First-principles data

crystal, symmetry, case, theory, remark, result, expt.
MgCuO2, P3m1, "P3m1 configuration, 38% heteroatomic pairs", DFT (PBEsol), -, ρ 4.579 g/cc; average nearest-neighbor distance 2.016 Å; lattice parameter a 3.506 Å; lattice parameter c 16.33 Å, -
ScInGa2O6, R3, "biaxial ε_∥ = +1.6%, (0001) plane", DFT (PBE), -, ε_⊥ (normal to the (0001) plane) -1.340 %, -
ordered Mg0.5Zn0.5SiO3, R3, -, PET-OMAD-S (machine-learned potential), -, Hill-averaged shear modulus G_H 101.4 GPa; isotropic Young's modulus in the Voigt–Reuss–Hill (VRH) scheme 259.5 GPa; C11 423.3 GPa; C12 149.1 GPa; C13 84.28 GPa; C33 320.6 GPa, -
MgHfSi2O7, C2, +1.5% uniaxial strain along [010], DFT (PBE), -, atomic volume 11.8 Å³/atom, -
CdZn6O7, R3m, -, MACE-MPA-0 (machine-learned potential), -, Hill-averaged shear modulus G_H 35.62 GPa; isotropic Young's modulus in the Voigt–Reuss–Hill (VRH) scheme 97.17 GPa; C11 178.5 GPa; C12 89.63 GPa; C13 81.88 GPa; C33 209.2 GPa, -
ordered ZnS0.6Se0.4, R3m, "biaxial ε_∥ = -1.5%, (10-10) plane", DFT (PBE), -, calculated E_g^dir 1.543 eV, -
Sb2Te3, -, sheet, DFT (r2SCAN), doubtful, harmonic average of the effective mass of holes over crystal directions 0.382 m_e, -
ZrMoN2, P-3m1, "P-3m1 configuration, 25% heteroatomic pairs", DFT (r2SCAN), -, "near-Fermi-level density of states (DOS, window half-width ≈ 0.4 eV) 0.341 states/eV per atom", -
Ce2YScO6, P3m1, under 6 GPa, DFT (PBEsol), -, calculated energy band gap 0.00 eV, -
GaAl2P3, I-4m2, -, rSCAN, -, atomic volume 20.5 Å³/atom, -
ThMoB4, Cmmm, -, PET-MAD-S 1.6 (machine-learned potential), without LO-TO splitting, ω_max(Γ) 859 cm-1, -
ordered Ga1.5Al0.5AsBi, Cm, -, SevenNet-0 (machine-learned potential), -, lowest q = 0 optical phonon frequency ν_opt (minus sign if imaginary) 39.59 cm-1, -
ordered K0.5Li0.5HS, P-4m2, -, DFT (r2SCAN), -, calculated E_g^dir 3.693 eV, -
NiMn, R-3m, -, AM05, doubtful, spin polarization near the Fermi level -2.36 %, -
Ba2P, R-3m, -, DFT (LDA), -, compression modulus 21 GPa, -
CoSe, P63/mmc, -3.6% uniaxial strain along [0001], DFT (LDA), -, atomic volume 13.5 Å³/atom, unstrained CoSe (P63/mmc): volume = 15.12 Å³/atom (diffraction)
Hf2ZrN2, R3m, -, SevenNet-0 (machine-learned potential), -, compression modulus 177 GPa, -
Pb3ZnSe4, P3m1, -, DFT (PBE), -, harmonic average of the effective mass of holes over crystal directions 0.505 m_e, -
cubic perovskite PTO, -, -, DFT (r2SCAN), -, calculated energy band gap 1.92 eV, -
YAlO3, R32, +2.4% uniaxial strain along [1-100], DFT (PBEsol), -, energy relative to the unstrained structure 4.339 meV/atom; uniaxial stress (tension positive) 5.072 GPa, -
Ti3SiSe8, C2/m, -, DFT (PBE), -, "near-Fermi-level density of states (DOS, window half-width ≈ 0.4 eV) 0.355 states/eV per atom", -
Sr2TiN2I2, I4/mmm, under 10 GPa, DFT (r2SCAN), -, effective mass of electrons 0.56 m_e, -
ordered Ba0.5Sr0.5TiO3, Pmm2, -, DFT (PBEsol), -, lattice parameter a 3.923 Å; b-axis lattice constant 7.840 Å; lattice parameter c 3.968 Å; ρ 5.670 g/cc; average nearest-neighbor distance 2.073 Å, -
Fe6GaSn, P-6m2, -, DFT (PBEsol), -, "near-Fermi-level density of states (DOS, window half-width ≈ 0.2 eV) 0.547 states/eV per atom; spin polarization near the Fermi level -25.03 %; largest local magnetic moment (spin contribution) 2.179 Bohr magnetons", -